Simulation summary

Ca2PtGaC6 (P-6m2) | r²SCAN, with faces that a learned potential relaxed and DFT didn't | nanoparticle formation energy ΔEf at a size of 5 nm, using slab models relaxed only with a machine-learned interatomic potential -0.237 eV atom⁻¹
CsSnCl3 (R3m) | r²SCAN+rVV10 | atomic volume 34 Å³ per atom [experimental value: CsSnCl3 (Pm-3m): volume 33.35 Å³/atom (diffraction)]
(100)-oriented cubic Laves phase Au2Pb surface | r²SCAN | WF 4.0 eV
W9NiC8 (P-6m2) | r²SCAN | calculated density 15.44 g/cm^3 | decomposition energy (negative if stable) 47 meV/atom | cohesive energy (E_coh) 7.74 eV atom⁻¹ | DOS at the Fermi level 0.16 per eV per atom
Th2Au (I4/mcm) | r²SCAN | net magnetic moment μ 0.0 μ_B/atom
TaVO2(PO4)2 (P4/n) | r²SCAN | net magnetic moment μ 0.0 μ_B/atom
Ba2MgC6O6N6 (R-3) | a hybrid's calculation of manganese's light (HSE06 ΔSCF on r²SCAN+U's structure, scaled to measurement) | photon energy of Mn(II) emission 2.02 eV
Ba2La4Rh11 (P-3m1) | PBE | calculated density 9.15 g/cm^3 | decomposition energy (negative if stable) 28 meV/atom | cohesive energy (E_coh) 5.41 eV atom⁻¹ | DOS at the Fermi level 0.65 per eV per atom
Ca5Pd2Ge (I4/mcm) | r²SCAN | atomic volume 26 Å³ per atom
Li2Ba2Ta3O10 (I4/mmm), (001) surface | r²SCAN | WF 1.9 eV
LaOF (Fddd) | PBEsol | formation enthalpy -3.9 eV atom⁻¹ [experimental value: LaOF (R-3m): formation enthalpy -1211 kJ/mol, or -4.184 eV/atom (powder, 298 K, oxide melt drop solution calorimetry)]
CaRh2B2 (Fddd) | r²SCAN | net magnetic moment μ 0.0 μ_B/atom
Co2NiCu (R-3m) | r²SCAN | atomic volume 11 Å³ per atom
Zr6Au2O (I4/mmm), native O interstitial | r²SCAN | single-atom oxygen binding energy in the host 5.33 eV | volume change on inserting one O atom -0.5 Å³ | change in total magnetic moment of the cell on adding one O atom 0.00 μ_B
PrPt (Pnma) | r²SCAN | atomic volume 25 Å³ per atom
Cu Σ5(100) twist with Ti and Zr | VASP (PBEsol) | work of separation 3.17 J/m^2 | segregation energy E_seg -0.870 eV per solute